Crystal; Symmetry; measured; Functional; Result
PO2; Cm; -; r²SCAN; volume 12.8 Å³ per atom
Mn3Cu2O8; C2/m; volume 10.04 Å³/atom (diffraction); r²SCAN; volume 10.0 Å³ per atom
Fe2Bi2Sr3O9; Fmm2; -; r²SCAN; net magnetic moment 0.01 μB per atom
KTlO; C2/m; -; r²SCAN+rVV10; "density 6.33 g/cm³; energy above competing phases -95 meV/atom; cohesive energy 3.17 eV/atom"